Mn2NdGe2 (space group I4/mmm, #139) by DFT (r2SCAN) -> ΔH_f -0.63 eV/atom
BeNaP (space group P63/mmc, #194) by derived from r2SCAN and from AFQMC on cohesion (with the RPA's size correction) -> E_coh/V (AFQMC) 0.1924 eV/Å³
Ca2ZrTiGe2O10 (space group P-1) by DFT (r2SCAN) -> K_0 118 GPa
MnNi3Ge2 (space group P21/m) by DFT (r2SCAN) -> elastic shear modulus 38 GPa, Young's modulus 104 GPa
LaMnSi2 (space group Cmcm) by revTPSS (remark: the magnetic order is undecided) -> highest magnetic moment on any atom 1.92 μB, net magnetization 0.31 T, magnitude of the spin polarization at the Fermi level 8 %, lowest energy among non-FM spin configurations, referenced to FM 1 meV per magnetic atom; vs lab value: ordered moment = 2.07 μB (TbFeSi2 type, for Mn, neutron diffraction), net moment = 0.45 μB/atom (extrapolated to infinite field, at 4.2 K, by magnetic measurements, on a polycrystal)
TiV3 (space group P4/nmm), no spin by DFT (r2SCAN) -> density ρ 5.85 g/cm^3, energy of cohesion 4.63 eV/atom, DOS at the Fermi level 1.618 per eV per atom
IrCaNaH6 (space group F-43m, #216) by DFT (r2SCAN) -> K_0 47 GPa
BeRe2(332) slab (space group I4/mcm, #140) by DFT (r2SCAN) -> specific surface energy 3.74 J/m^2